Simulation summary

MgCdZn$_3$S$_5$ (R3m), (0001)-plane biaxial strain: -2% by r2SCAN -> volume 20.7 Å³/atom
In$_5$GaN$_2$P$_2$As$_2$ (P1) by HSE06 -> volume 21.6 Å³/atom
ScInN$_2$ (R3m) by MACE-MPA-0 (machine-learned potential) -> volume 15.4 Å³/atom
chalcopyrite magnesium silicon arsenide, (001)-plane biaxial strain: +1.5% by LDA -> volume 23.0 Å³/atom
BaY$_4$Ca (P4/mmm) by r2SCAN -> volume 38.3 Å³/atom
SrCd$_2$Ag$_3$ (P6/mmm) by MACE-MPA-0 (machine-learned potential) -> volume 23.9 Å³/atom
Zn2SnSiN4 (I-4), +1% biaxial strain in the (001) plane by r²SCAN+D3(BJ) -> volume 11.7 Å³/atom
C$_2$BrNO (P$\bar{1}$), under 4.5 GPa by HSE06+D3 -> volume 15.1 Å³/atom
Sr$_2$CaAu$_3$Si$_6$ (C2/m) by HISS -> volume 21.1 Å³/atom
Na$_3$NbSe$_4$ (I$\bar{4}$3m) by r²SCAN-L -> volume 25.3 Å³/atom
MgLaMn$_2$Al (I$\bar{4}$m2) by optB88-vdW -> volume 19.3 Å³/atom
NiSn (Cmcm) by PBEsol -> volume 15.9 Å³/atom [experiment: NiSn (P63/mmc): volume 18.18 Å³/atom (diffraction)]
Pb$_7$SnTe$_8$ (P4/mmm) by PET-OMat-S (machine-learned potential) -> volume 35.2 Å³/atom
NbW$_2$S$_4$Te$_2$ (Cm), under 1.5 GPa by BEEF-vdW -> volume 21.1 Å³/atom
Ga$_5$P$_2$As$_2$Sb (R3m), under 3 GPa by r²SCANh -> volume 21.9 Å³/atom
SnGe$_2$Si$_5$ (P$\bar{4}$2m), [001] axis strained uniaxially by +2% by PET-OMAD-S (machine-learned potential) -> volume 22.4 Å³/atom
CsZnAs (C2/m), under 1 GPa by MS0 -> volume 31.8 Å³/atom
Al5P2As3 (I-4m2), at 6 GPa by GFN1-xTB (tight binding) -> volume 20.0 Å³/atom
Cu$_2$HgSnSe$_3$Te (Cm), (010)-plane biaxial strain: -1.5% by PBEsol -> volume 25.0 Å³/atom
TiSi$_3$C$_4$ (P3m1), [0001] axis strained uniaxially by +1.6% by MS-B86bl -> volume 11.3 Å³/atom
InAg6Al (P-6m2) by PBEsol -> volume 17.0 Å³/atom
BaSrPb$_2$Br$_8$ (P$\bar{1}$) by vdW-DF2 -> volume 40.2 Å³/atom
KCuF$_2$ (R$\bar{3}$m) by r2SCAN -> volume 20.3 Å³/atom
Li$_2$AgAsS$_4$ (I$\bar{4}$2m), (100)-plane biaxial strain: +4.5% by r2SCAN -> volume 21.5 Å³/atom
TiPt5P (P4/mmm) by PBEsol -> volume 15.0 Å³/atom
CaIr$_2$Ge$_2$ (Fmmm) by MS-PBEl -> volume 17.9 Å³/atom
L10 PtMn, [001] axis strained uniaxially by -1.6% by r²SCAN+rVV10 -> volume 14.6 Å³/atom [experiment: unstrained PtMn (P4/mmm): volume 14.66 Å³/atom (diffraction)]
Sn2PbSi (P3m1), at 3 GPa by HSE06 -> volume 30.5 Å³/atom
Cs2NaLiSe2 (P-4m2) by LDA -> volume 28.9 Å³/atom
CsAuF6 (R-3m), -1% biaxial strain in the (0001) plane by HSE06 -> volume 19.5 Å³/atom
BaSrZn2In2 (P-3m1) by r2SCAN -> volume 29.1 Å³/atom
alpha-ThSi2-type LaGe2 (I41/amd) by TPSS -> volume 24.1 Å³/atom